Crystal, Symmetry, Case, Theory, Remark, Result, expt.
MgCdZnSe₃, "P3m1, No. 156", -, PBEsol, -, electron effective mass m* 0.10 m0, -
TiSiO₄, "Cmmm, No. 65", under biaxial strain of +1.6% in the (010) plane, LDA, -, strain energy Es 10.98 meV per atom; mean biaxial stress (tension positive) 12.13 GPa, -
3C-SiC, -, -, vdW-DF-cx, -, GH 188.8 GPa; Young's modulus (Voigt–Reuss–Hill average) 439.4 GPa; relative energy vs. the P6̄m2 polymorph -603.7 meV per atom; polycrystalline Poisson's ratio ν (Hill average) 0.164; Vickers hardness (empirical model) 28.51 GPa, "shear modulus = 191 GPa (β), Young's modulus = 410 GPa (3C, polycrystal), Poisson's ratio = 0.16 (beta, ceramic, sintered, about 93% dense), microindentation hardness = 25.5 GPa (β)"
rutile MgF₂, "P4₂/mnm, No. 136", "ε_biax = -3.6% in the (001) plane, all other strains zero", r²SCAN+D3(BJ), -, "lowest ω_opt(Γ) (< 0 if imaginary) -43.89 1/cm; relative permittivity εr (electronic contribution, averaged over directions) 1.974; mean long-wavelength refractive index 1.405; refractive index difference ne − no 0.014", "unstrained MgF2 (P42/mnm): size of the birefringence = 0.012 (single crystal, green light, optically positive); unstrained MgF2 (rutile, P42/mnm): electronic permittivity = 1.9; unstrained MgF2 (tetragonal, P42/mnm): refractive index = 1.38 (anisotropic)"
rock salt AlN, -, -, GW (G0W0 from LDA), -, theoretical smallest direct gap 7.302 eV, "AlN (F-43m): smallest direct gap = 5.93 eV (film, spectroscopic ellipsometry)"
KLaHfZrO₆, "I4̄, No. 82", -, MACE-MPA-0 (machine-learned potential), -, volume per atom 14.0 Å3/atom, -
Cd₄S₂SeTe, "R3m, No. 160", under biaxial strain of -1% in the (0001) plane, PBEsol, -, lattice constant a 4.238 Å; c lattice constant 42.50 Å; density 5.429 g/cm3; mean NN distance 2.568 Å; shortest Cd–neighbor distance in the first coordination shell 2.505 Å; maximum distance from Cd to its first-shell neighbors 2.804 Å, -
ordered W₀.₅Mo₀.₅Si₂, "Cmmm, No. 65", -, LDA, without LO-TO splitting, maximum zone-center phonon frequency (no LO-TO splitting) 448 1/cm, -
α-Si₃N₄, -, -0.5% [112̄0] uniaxial strain, GFN1-xTB (tight binding), -, electron effective mass m* 0.89 m0, "Si3N4 (amorphous): electron mass = 0.5 m_e (film, approximate value)"
NaLiMg₂F₆, "Amm2, No. 38", under biaxial strain of +2% in the (100) plane, PBEsol+D3, -, theoretical band gap 6.60 eV, -
Pt₅Pd₃Si₈, "Pm, No. 6", at p = 4.5 GPa, PBEsol, -, maximum distance from Pd to its first-shell neighbors 2.865 Å; volume strain εV -2.259 %, -
HfNbC₂, "P4/mmm, No. 123", -, PBEsol, -, density of states N(E) averaged over approximately EF ± 0.2 eV 0.298 states/eV per atom; average Fermi velocity 7.011 10⁵ m/s; GH 210.9 GPa; Young's modulus (Voigt–Reuss–Hill average) 508.3 GPa; elastic stiffness constant C11 552.9 GPa; elastic stiffness constant C12 192.8 GPa, -
MoReSe₄, "P6̄m2, No. 187", -, vdW-DF-cx, -, ΔEf -0.38 eV atom⁻¹, -
CaHCl, -, 2D sheet, r²SCAN+D3(BJ)-ATM+SOC, -, electron effective mass m* 0.62 m0, -
HfZr2C3, I4/mmm, -, MACE-MPA-0 (machine-learned potential), -, volume per atom 13.0 Å3/atom, -
PbTiO₃, "R3m, No. 160", -, GW (G0W0 from LDA), -, theoretical band gap 3.57 eV, -
Cu₂AlGaO₄, "P3̄1m, No. 162", -, PBE+D4, doubtful: it includes the strain energy of another functional's geometry, ΔEf -1.72 eV atom⁻¹, -
HfWO₄, "P2₁/c, No. 14", -, PBE, -, volume per atom 12.1 Å3/atom, -
Hf2SnSiO8, Cmm2, -, PBE, -, ΔEf -2.74 eV atom⁻¹, -
layered LiNbO₂, -, under biaxial strain of +1% in the (0001) plane, WC, -, strain energy Es 3.253 meV per atom; mean biaxial stress (tension positive) 5.248 GPa, -
Fe₆CoPt, "P4/mmm, No. 123", under biaxial strain of +0.5% in the (001) plane, PET-OMat-S (machine-learned potential), -, volume per atom 12.4 Å3/atom, -
In₂Ga₂N₃As, "Pm, No. 6", +1.5% [100] uniaxial strain, PBE, -, volume per atom 16.6 Å3/atom, -
In₃ScAl₂N₆, "Cm, No. 8", -, PET-OMAD-S (machine-learned potential), -, GH 61.32 GPa; Young's modulus (Voigt–Reuss–Hill average) 161.9 GPa; polycrystalline Poisson's ratio ν (Hill average) 0.320; longitudinal acoustic velocity (polycrystalline average) 6.544 km/s; polycrystalline transverse sound velocity 3.364 km/s; Debye temperature from elastic constants 471.4 K, -
TiGeO₄, "P4̄m2, No. 115", -, PBE, -, density 4.981 g/cm3; mean NN distance 1.857 Å; lattice constant a 3.313 Å; c lattice constant 5.604 Å; avg. NN distance at the Ti site (4 neighbors) 1.857 Å, -